triclinic Sm$_{4}$Ni$_{3}$WO$_{12}$ (space group #2) by HSE06 hybrid DFT => formation energy -2.70 eV/atom
RbCdAs (space group Cmcm) by HSEsol => net magnetic moment 0.00 μB/atom
tetragonal calcium manganese germanium garnet (space group #88) by r²SCAN+U => volume 11.7 Å³/atom; vs experimental value: volume 11.68 Å³/atom (diffraction)
PN2H (space group C2) by HSE06 hybrid DFT => calculated least direct gap 5.39 eV
monoclinic Na$_{2}$RuTaO$_{6}$ (space group #14) by r2SCAN meta-GGA => formation energy -2.15 eV/atom
Li2SiTeO6 (space group P-31c) by r2SCAN meta-GGA => volume 9.8 Å³/atom
cubic perovskite CsHgF3 (space group Pm-3m) by HSEsol => calculated band gap 2.29 eV
orthorhombic Sr2Ge (space group Pnma) by DFT (PBE) => calculated band gap 0.38 eV
tetragonal Ca$_{2}$ThMn$_{4}$Si$_{4}$ (space group #139) by r2SCAN meta-GGA => density 5.07 g/cm³, energy above competing phases 11 meV/atom, cohesive energy 4.35 eV/atom, states at Fermi level 0.33 per eV per atom
Ba2BiCoO6 (space group I4/mmm) by r²SCAN+U => net magnetic moment 0.00 μB/atom
orthorhombic KSrFe$_{3}$O$_{6}$ (space group #69) by a learned potential, on a structure that the potential relaxed and DFT didn't => volume by a learned potential, on a structure that it relaxed and DFT didn't 21.82 Å³ per atom, formation energy by a learned potential, on a structure that it relaxed and DFT didn't -1.939 eV per atom, energy above rivals by a learned potential, on a structure that it relaxed and DFT didn't 129 meV per atom
monoclinic KNiO$_{2}$ (space group #15) by r2SCAN meta-GGA => net magnetic moment 0.25 μB/atom